First-principles data

crystal  space group  case  measured  functional  remark  result
Fe$_{2}$As  P4/nmm  -  bulk modulus = 168.6 GPa (high-pressure synchrotron X-ray diffraction)  rev-vdW-DF2  -  B$_{0}$ 154 GPa
CsCl-type TlI  -  -  zone-centre TO phonon = 53 cm⁻¹ (CsCl type, infrared absorption)  MS2  -  zone-centre transverse optical phonon frequency 28.9 cm-1
Mn3O4  I41/amd  -  highest zone-centre phonon = 660 cm⁻¹ (tetragonal spinel, single crystal, 300 K, Raman scattering)  B3LYP  without LO-TO splitting  highest optical phonon frequency at Γ 658 cm-1
SrMg$_{3}$SiN$_{4}$  I4$_{1}$/a  -  a = 11.495, c = 13.512 Å (293 K, diffraction)  r2SCAN+D3  -  lattice constant a 11.459 Å; lattice parameter c 13.488 Å
double perovskite Ba$_{2}$NiWO$_{6}$  -  -  -  HSE06, corrected for spin-orbit coupling  -  ΔH$_{f}$ -2.50 eV atom⁻¹
hambergite (Be$_{2}$(BO$_{3}$)(OH))  -  -  refractive index = 1.59 (hambergite, at 589 nm, mean refractive index), size of the birefringence = 0.072 (hambergite, single crystal, at 589 nm)  BLYP  of the electrons alone, at long wavelengths  refractive index 1.60; linear birefringence 0.0805
Ba2YInTe5  Cmc21  on the r2SCAN+rVV10 structure  band gap = 1.36 eV (powder, diffuse reflectance)  HSE06 with spin-orbit coupling  -  calculated E$_{g}$ (direct) 1.14 eV
chalcopyrite AgAlS$_{2}$  -  -  volume = 20.80 Å³/atom (diffraction)  rev-vdW-DF2  -  average volume per atom 21.2 Å³/atom
rock-salt PbS  -  -  shear modulus = 33 GPa (cubic, 293 K, polycrystal average from single-crystal data), Young's modulus = 84 GPa (cubic, polycrystal, 293 K, isotropic average from single-crystal data), Poisson's ratio = 0.28 (rock salt, ultrasonic sound velocity), C11 = 127 GPa (galena, single crystal, 298 K), C12 = 29.8 GPa (galena, single crystal, 298 K)  r2SCAN+rVV10  -  isotropic modulus of rigidity 33.1 GPa; isotropic Young's modulus 84.2 GPa; isotropic transverse contraction ratio 0.269; C$_{11}$ 149 GPa; C$_{12}$ 16.7 GPa; C$_{13}$ 16.7 GPa
rutile-type CoF$_{2}$  -  -  -  BEEF-vdW  -  calculated E$_{g}$ (direct) 0.94 eV
spinel MnCr2S4  Fd-3m  -  ordered moment = 4.7 μB (powder, for Mn, 4.2 K, neutron diffraction), ordered moment = 3 μB (for Cr, at 4.2 K, by neutron diffraction)  vdW-DF3-opt2  -  spin moment of manganese 3.77 Bohr magnetons; spin moment of chromium 2.50 Bohr magnetons
cubic Cu$_{3}$N  -  -  formation enthalpy = 17.8 kcal/mol (298 K)  SCAN  -  ΔH$_{f}$ 0.25 eV atom⁻¹
aragonite-type PbCO$_{3}$  -  -  a = 6.147, b = 5.183, c = 8.499 Å (diffraction, on the paper's own axes)  LDA  -  lattice constant a 5.897 Å; b lattice parameter 5.102 Å; lattice parameter c 8.440 Å
body-centered tetragonal NbO$_{2}$  I4$_{1}$/a  -  static permittivity = 28 (low-temperature phase (distorted rutile), in the basal plane, 298 K, IR reflectance oscillator fit)  revPBE+D3  -  static dielectric constant κ 40.9
CsSc(SeO$_{3}$)$_{2}$  Pnma  geometry: r2SCAN  optical gap = 5.2 eV (298 K, UV-vis diffuse reflectance)  r2SCANh  -  calculated E$_{g}$ 5.61 eV
orthorhombic PdSe2  Pbca  -  band gap = 0.4 eV (thermal gap)  LAK  -  calculated E$_{g}$ 0.62 eV